Simulation summary

| compound | symmetry | system | method | remark | result | observed |
|---|---|---|---|---|---|---|
| ordered Sn₂.₅Ge₀.₅C₂ | No. 160 | P = 10 GPa | AM05 | - | DOS within ~0.2 eV of E_F 0.163 states/eV per atom | - |
| PbSnSe₂Te | - | two-dimensional crystal | optB86b-vdW | doubtful | workfunction 5.46 eV | - |
| wurtzite SnC | No. 186 | - | PBE | - | formation energy 0.74 eV per atom | - |
| LaYSc2O6 | P-3m1 | - | PBE | doubtful: it includes the strain energy of another functional's geometry | formation energy -3.50 eV per atom | - |
| zinc-blende CdTe | No. 216 | - | bond-order (force field) | - | cell volume per atom 34.1 Å³ per atom | volume = 34.01 Å³/atom (diffraction) |
| ordered WS₀.₂₅Te₁.₇₅ | No. 156 | - | SCAN | doubtful: the gap is so narrow that the bands may be crossed or inverted | calculated direct gap E_g,dir 0.136 eV | - |
| ScGa₂AlO₆ | No. 146 | - | PBEsol | - | G_VRH 93.95 GPa; E_Hill 244.9 GPa; elastic stiffness constant C11 370.2 GPa; elastic stiffness constant C12 173.2 GPa; elastic stiffness constant C13 121.7 GPa | - |
| Al₄PAs₂Sb | No. 25 | under uniaxial strain of +1.6% in the [100] direction | PBEsol | - | lowest zone-center optical phonon frequency (negative if imaginary) 66.25 1/cm | - |
| SrHg₂ | No. 191 | - | PET-MAD-S 1.6 (machine-learned potential) | - | G_VRH 14.97 GPa; E_Hill 38.88 GPa; elastic stiffness constant C11 72.89 GPa; elastic stiffness constant C12 39.48 GPa; elastic stiffness constant C13 17.02 GPa; elastic stiffness constant C33 32.81 GPa | - |
| HfTi3Si3Ge | Pm | - | PET-OMat-S (machine-learned potential) | without LO-TO splitting | highest optical phonon frequency at Γ 429 1/cm | - |
| HfWS₂Se₂ | - | two-dimensional crystal | revPBE | - | calculated energy gap 0.00 eV | - |
| RuIrCuNi | No. 99 | at the lattice parameters of RuIrCuAl | PBEsol | - | DOS within ~0.2 eV of E_F 1.224 states/eV per atom; Fermi-surface average of v_F 2.501 10⁵ m/s; direction-averaged Drude plasma frequency 4.638 eV; bare in-plane plasma frequency ω_p,ab 5.046 eV; unscreened plasma frequency along c 3.689 eV; (ρλ)_avg over directions 7.534 10⁻¹⁶ Ω m² | - |
| Ti₃MoN₂ | No. 7 | - | PBE | - | calculated energy gap 0.00 eV | - |
| hexagonal Na₃Bi | No. 194 | - | MACE-MPA-0 (machine-learned potential) | without LO-TO splitting | highest optical phonon frequency at Γ 176 1/cm | - |
| B₄P₂AsSb | No. 8 | - | GFN1-xTB (tight binding) | - | cell volume per atom 13.3 Å³ per atom | - |
| monoclinic CuF₂ | - | - | PBE | not the ground state | net magnetization 0.33 μB per atom | - |